Simulation summary

Formula	Space group	Case	Method	Result	measured
CuPdSn₈	No. 21	[100] axis strained by +2.4%, remaining dimensions unchanged	PW91	mean density of states in a window of roughly ±0.2 eV centred on EF 0.429 states/eV per atom	-
TaSnS2	P63/mmc	+2% biaxial strain in the (0001) plane	r2SCAN	calculated energy gap 0.00 eV	unstrained TaSnS2 (P63/mmc): band gap 0 eV (a metal, no gap)